| compound | symmetry | case | measured | method | remark | result |
|---|---|---|---|---|---|---|
| ZrTiS3Se | P3m1 | As substituting for S (site 2 of 3), 1 in 12 | - | rev-vdW-DF2 | - | N(E) within ~0.4 eV of E_F 0.345 states/eV per atom |
| SnGeSi | C2/m, #12 | (110) facet, 7.9 Å layer with hydrogen surface passivation | - | DFT-PBEsol | - | E_vac − E_VBM 4.94 eV |
| BiSbTe3 | - | freestanding sheet | - | DFT-r2SCAN | - | CBM depth below vacuum 4.39 eV |
| W2GeSi | P-6m2, #187 | (11-20) facet, film 4.7 angstroms in thickness | - | DFT-r2SCAN | doubtful | N(E) within ~0.2 eV of E_F 0.203 states/eV per atom |
| tetragonal TlInTe2 | I4/mcm | Pb substituting for Tl, 1 in 8 | - | DFT-PBE | doubtful | substitution energy 0.83 eV |
| Al2SeS | Pmn21 | (100) surface, 5.6 Å film | - | HSE06@PBE | - | E_vac − E_VBM 5.40 eV |
| Ge2Si3 | C2/m, #12 | - | - | GFN1-xTB (tight binding) | doubtful: the k-points may have missed a band edge, or a crossing of bands | calculated largest gap near E_F 0.372 eV; calculated HOMO-LUMO gap 0.372 eV |
| cadmium(II) chloride (CdCl2) | - | neutral Cd vacancy in a sheet, in-plane strain ε_xx = ε_yy = +0.8%, 36 atoms per cell | - | DFT-PBEsol | - | total magnetic moment per cell 2 μ_B; maximum local spin moment 0.147 μ_B |
| B2 NiMn | - | (110) facet, film 8.1 angstroms in thickness | - | DFT-PBE | doubtful: it includes the strain energy of another functional's geometry | surface energy 1.72 J/m^2 |
| ZrTiO4 | C2 | (100) surface, 4.9 Å film | bulk ZrTiO4 (alloy, Pbcn): band gap 3.65 eV (diffuse reflectance at room temperature) | DFT-PBE | - | calculated lowest direct band-gap energy E_dir 3.923 eV |
| AlBAs2 | - | (11-20) slab, approx. thickness: 9 Å, orientation: {110} (parent cubic basis), substitution: P for outermost As | - | DFT-PBE | - | E_vac − E_VBM 4.98 eV |
| Ga2NAs | P3m1 | (11-20) surface, 7.1 Å film | - | DFT-r2SCAN | - | surface energy 0.11 J/m^2 |
| Hf3TiN4 | Pm-3m, #221 | neutral Ti vacancy, 32-atom simulation cell | - | DFT-r2SCAN | - | mean radial shift ⟨Δr⟩ of the defect's first neighbours (negative if inward) 0.102 Å; maximum host-atom displacement Δr_max 0.102 Å |
| HfZrSnSe6 | P312, #149 | freestanding sheet, layer number N = 1 | - | optB88-vdW | - | E_vac − E_VBM 5.96 eV |
| Hg2ZnS2Se | P3m1, #156 | (11-20) facet, film 8.3 angstroms in thickness | - | r²SCAN+D3(BJ)-ATM | - | E_vac − E_VBM 5.91 eV |
| WMoSi4 | C2/m, #12 | (100) facet, film 12.1 angstroms in thickness | - | PET-MAD-S 1.6 (machine-learned potential) | - | surface energy 2.42 J/m^2 |